DFT results

With HSEsol, we obtain for SrCuMnGe2 [C2] (remark: not the ground state) a theoretical energy gap of 0.00 eV. Calculations on Mg6MnAs2 [P-62m, no. 189] (+0.75% uniaxial strain along [0001]) with PBEsol yield a theoretical energy gap of 0.00 eV. Calculations on Hg3Cd3SSe5 [P3m1, no. 156] with HSE06 yield a theoretical energy gap of 0.56 eV. Calculations on SrBiFeNbO6 [R3, no. 146] with PBE0-1/3 yield a theoretical energy gap of 4.08 eV. Calculations on ZnAs2F12 [P-1, no. 2] (at 6 GPa) with M06-SX yield a theoretical energy gap of 7.87 eV. With vdW-DF3-opt2, we obtain for Ti2NbSn [Cmcm, no. 63] a theoretical energy gap of 0.00 eV. In the lab, unstrained Hf2Ge (I4/mcm) shows a band gap of 0 eV (metallic, no gap). Calculations on Hf2Ge [I4/mcm, no. 140] (-3% uniaxial strain along [110]) with r2SCAN yield a theoretical energy gap of 0.00 eV. Calculations on CCl3F3Ge [C2/m, no. 12] (+3% uniaxial strain along [100]) with DD-r2SCANH yield a theoretical energy gap of 9.36 eV. Calculations on Fe5Pt4Ni [P4/mmm] with PBEsol+DMFT yield a theoretical energy gap of 0.00 eV. With HSE06, we obtain for FeRu3Al12 [Amm2] (-2.25% biaxial strain in the (001) plane) (remark: doubtful: the k-points may have missed a band edge, or a crossing of bands) a theoretical energy gap of 0.30 eV. With GAM, we obtain for LaPd4Zn [P-6m2, no. 187] a theoretical energy gap of 0.00 eV. Experimentally, BaTi2O5 (C2) has an optical gap of 3.4 eV (roughly, at an unstated temperature, from the optical absorption edge, on a single crystal). With HSE06, we obtain for BaTi2O5 (barium dititanate) [C2/m, no. 12] a theoretical energy gap of 3.32 eV. With optB88-vdW, we obtain for Ga3Al4P6As [R3m, no. 160] (+2.4% biaxial strain in the (0001) plane) a theoretical energy gap of 1.32 eV. With HSE06, we obtain for Tl2RhF6 [Fm-3m, no. 225] (-2% uniaxial strain along [110]) (remark: doubtful: the cells may differ in a second way, such as a distortion that only some of them made, so their differences needn't come from the stated change) a theoretical energy gap of 1.42 eV. Calculations on RuPt [Pm-3m, no. 221] with HSE06 yield a theoretical energy gap of 0.00 eV. With PBEsol, we obtain for Co12Cu3Pd [P-6m2, no. 187] a theoretical energy gap of 0.00 eV.